Calculated properties

When monoclinic Ga2Al2S5Se [C2, #5] (-1.5% isotropic strain within the (001) plane) is calculated with SevenNet-l3i5 (machine-learned potential), the atomic volume is 18.3 Å3/atom.
Experiment gives unstrained C7H11NO5 (P-1) a volume of 9.05 Å³/atom (295 K, diffraction). We ran SevenNet-l3i5+D3(BJ) (machine-learned potential) on triclinic C7H11NO5 [P-1, #2] (+1% uniaxial strain parallel to [010]) and found that its atomic volume is 8.5 Å3/atom.
We ran DFT-r2SCAN on cubic Cu2ErMg [Fm-3m, #225] (remark: not the ground state) and found that its atomic volume is 17.6 Å3/atom.
When Ba2TiTaO6 [Fm-3m] (at 4.5 GPa) is calculated with r2SCAN-L, the atomic volume is 13.0 Å3/atom.
When trigonal MgPb5Se3Te3 [P3m1, #156] is calculated with MACE-MPA-0 (machine-learned potential), the atomic volume is 31.2 Å3/atom.
We ran DFT-PBEsol on tetragonal AuCuSr4As2 [P4/mmm, #123] (ordered, space group P4/mmm, 67% unlike pairs) and found that its atomic volume is 26.3 Å3/atom.
In the lab, AgGaTe2 (I-42d) shows a volume of 29.51 Å³/atom (diffraction). We ran DFT-r2SCAN on chalcopyrite silver gallium ditelluride and found that its atomic volume is 30.6 Å3/atom.
When cubic PbAuSb [F-43m, #216] is calculated with DFT-r2SCAN, the atomic volume is 27.5 Å3/atom.
We ran Stillinger-Weber (force field) on rhombohedral Cd3Hg2S4Te [R3m, #160] (+0.75% isotropic strain within the (10-10) plane) and found that its atomic volume is 26.6 Å3/atom.
When tetragonal Bi2CuAgO2Se2 [P-4m2, #115] is calculated with DFT-PBEsol, the atomic volume is 17.7 Å3/atom.
We ran BEEF-vdW on monoclinic Zn4CuPt [C2/m, #12] and found that its atomic volume is 14.5 Å3/atom.
We ran PET-OMat-S (machine-learned potential) on tetragonal AlMn3Cr2 [P4/mmm, #123] (at a pressure of 2.5 GPa) and found that its atomic volume is 11.3 Å3/atom.
In experiments on Sn (Fd-3m), the volume is 34.19 Å³/atom (diffraction). We ran PBEsol+SOC on α-elemental tin [Fd-3m, #227] and found that its atomic volume is 35.1 Å3/atom.
When rhombohedral Zn3Hg2S2Te3 [R3m, #160] (+3% uniaxial strain parallel to [1-100]) is calculated with DFT-r2SCAN, the atomic volume is 27.8 Å3/atom.
In experiments on MnS (Fm-3m), the volume is 17.82 Å³/atom (diffraction). We ran DFT-HSE06 on cubic manganous sulfide [Fm-3m, #225] (remark: not the ground state) and found that its atomic volume is 18.0 Å3/atom.
When monoclinic Ti6C3S2 [C2/m, #12] (+2% isotropic strain within the (100) plane) is calculated with DFT-HSE06, the atomic volume is 13.3 Å3/atom.
When orthorhombic In4N2PAs [Aem2, #39] is calculated with DFT-PBEsol, the atomic volume is 20.3 Å3/atom.
In experiments on MgTe (P63mc), the volume is 32.42 Å³/atom (diffraction). When zinc-blende magnesium telluride is calculated with BLYP, the atomic volume is 36.1 Å3/atom.
In the lab, WSe2 (P63/mmc) at ambient pressure shows a volume of 20.26 Å³/atom (diffraction). We ran rev-vdW-DF2 on hexagonal tungsten(IV) selenide [P-6m2, #187] (at a pressure of 8 GPa) and found that its atomic volume is 19.8 Å3/atom.
We ran DFT-PBEsol on monoclinic Hg5S3Se2 [Cm, #8] and found that its atomic volume is 26.9 Å3/atom.
When tetragonal GaAlZnCu4Mn [P4/mmm, #123] is calculated with DFT-PBEsol, the atomic volume is 12.5 Å3/atom.
When Rh2Sn3Pb [Fmm2] is calculated with DFT-r2SCAN, the atomic volume is 20.3 Å3/atom.
Measurements on Hf (P63/mmc) find a volume of 22.38 Å³/atom (diffraction). When hcp hafnium metal [P63/mmc, #194] is calculated with BEEF-vdW, the atomic volume is 22.5 Å3/atom.
We ran PET-OMat-S (machine-learned potential) on trigonal NiZn2K3Na3O6 [P31m, #157] and found that its atomic volume is 22.1 Å3/atom.
We ran DFT-PBEsol on monoclinic Pd8Co3 [C2/m, #12] and found that its atomic volume is 13.6 Å3/atom.
When trigonal Ga3PAsSb [P3m1, #156] is calculated with DFT-r2SCAN, the atomic volume is 23.9 Å3/atom.
We ran DFT (LDA) on monoclinic AsSbSeTe2 [C2, #5] (at a pressure of 1 GPa) and found that its atomic volume is 27.2 Å3/atom.
When orthorhombic Y2S2Se [Immm, #71] is calculated with DFT-PBEsol, the atomic volume is 26.7 Å3/atom.
When tetragonal CuPd2Ta [P4/mmm, #123] is calculated with mBEEF, the atomic volume is 14.4 Å3/atom.
We ran DFT-HSE06 on tetragonal GaIn5Cu2P4S4 [I-42m, #121] and found that its atomic volume is 22.9 Å3/atom.
We ran DFT-PBEsol on TiV2CrN4 [Imma] (Imma order with 62% unlike pairs) (remark: doubtful) and found that its atomic volume is 8.7 Å3/atom.
When Os5Sn2Si [I4/mmm] is calculated with DFT-PBEsol, the atomic volume is 15.3 Å3/atom.